Computed values

Au$_{2}$O$_{3}$ (digold trioxide) in Fdd2 by DFT-r2SCAN => D$_{calc}$ 11.05 g/cm3, c lattice constant 3.903 Å; vs expt.: density = 10.61 g/cm³, a = 10.52, b = 12.827, c = 3.838 Å (diffraction, on the paper's own axes)
In$_{2}$Ga$_{2}$AlSb$_{5}$ in R3m by DFT (LDA) => ΔH$_{f}$ -0.12 eV atom⁻¹